First-principles data

Ga3Al3As5Sb (Pm), neutral As vacancy (site 5 of 5), 24-atom cell, from the pure elements | r2SCAN+rVV10 | defect formation energy: 4.09 eV
ScOBr, neutral missing O atom in a sheet, periodic cell with 24 atoms | HSE12 (remark: doubtful) | theoretical maximum bandgap in the neighbourhood of the Fermi energy: 2.488 eV
Sn4P7N (No. 146) | GGA-PBEsol | formation energy from the elements: 0.05 eV per atom
TiCo2P2 (P-3m1), (11-20) surface, 7.2 Å film | r²SCAN | mean density of states in a window of roughly ±0.2 eV centred on EF: 0.971 states/eV per atom
HfBiTe (R-3m) | rev-vdW-DF2 | volume per atom: 29.2 Å³/atom
Si5C (No. 10), neutral missing C atom, 24-atom simulation cell, C-rich chemical potentials | PET-OMat-S (machine-learned potential) | defect formation energy: 0.29 eV
PtCu4Ca2Ge3 (No. 115) | MS1 | mean density of states in a window of roughly ±0.4 eV centred on EF: 0.374 states/eV per atom
Sn2AuPdSr (No. 129), (100)-oriented surface, 9.3 Å thick layer | r²SCAN | theoretical energy gap: 0.00 eV
Mg2Cd2HgS5 (Cm), (010) surface, 6.1 Å film | rSCAN (remark: doubtful: it includes the strain energy of another functional's geometry) | E_surf: 0.52 J m-2
GaIn5P2Sb4 (No. 8) | PET-MAD-S 1.6 (machine-learned potential) | S-wave velocity of the polycrystalline material: 2.111 km/s | elastic Debye temperature θD: 224.2 K
TiZrTe4 (No. 10) | r2SCAN+rVV10 | unit cell dimension a: 6.642 Å | unit-cell parameter b: 3.892 Å | c: 6.750 Å [lab value: c = 6.55 Å (X-ray diffraction, on the paper's own axes)]
SnGaMg6 (No. 123), neutral interstitial C atom, periodic cell with 32 atoms | r²SCAN | mean density of states in a window of roughly ±0.4 eV centred on EF: 0.344 states/eV per atom
RhTi2Si2 (No. 127), (100)-oriented surface, 6.1 Å thick layer | GGA-PBEsol | E_surf: 2.50 J m-2
Rb2KAg3C6 (C2/m) | TM | electron band mass: 0.66 m₀
CoFe2Mn2 (No. 166), (10-11)-oriented surface, 8.4 Å thick layer | GGA-PBEsol (remark: doubtful) | WF: 4.41 eV
AlSbSe4 (No. 12), neutral Al interstitial, 36-atom host supercell, chemical potentials taken from the elemental phases | HSE06+D3(BJ) (remark: doubtful: it includes the strain energy of another functional's geometry) | defect formation energy: -2.83 eV
AlHg2CuTe4 (No. 31) | PET-OMat-S (machine-learned potential) | volume per atom: 32.1 Å³/atom
MgInAl (P4/nmm), neutral In vacancy, 54-atom cell | r2SCAN+SOC (remark: doubtful) | mean density of states in a window of roughly ±0.4 eV centred on EF: 0.440 states/eV per atom
ZnHg2CdS4 (No. 121), (100)-oriented surface, 14.3 Å thick layer | HISS+SOC | theoretical energy gap: 1.98 eV
Rh9Co2Zn (P4/mmm), neutral O interstitial, 48-atom cell | r²SCAN | mean density of states in a window of roughly ±0.4 eV centred on EF: 0.993 states/eV per atom | electron spin polarization in an energy window around EF: -24.33 % | maximum atom-resolved spin moment: 2.275 μB
ZnCd3SSe3 (No. 6), neutral missing Se atom (site 1 of 3), 32-atom host supercell, chemical potentials taken from the elemental phases | HSE | defect formation energy: 2.57 eV
InAg6Sb (No. 187), substitutional Cu impurity at the Ag site (site 1 of 2), 1 of 18 replaced | r²SCAN (remark: doubtful) | energy of substitution: 0.34 eV
SnRu2U2 (No. 127), (100)-oriented surface, 7.5 Å thick layer | HSE | WF: 3.22 eV
Al5NiPt2Ru2 (No. 123) | GGA-PBEsol | B0: 202 GPa